When Cu2IrZn (No. 123) is calculated with LDA, the calculated bandgap is 0.0 eV.
Experiment gives GaN (P63mc) a volume of 11.52 Å³/atom (diffraction). We ran GAM on rock-salt gallium nitride and found that its mean atomic volume is 10 Å^3/atom.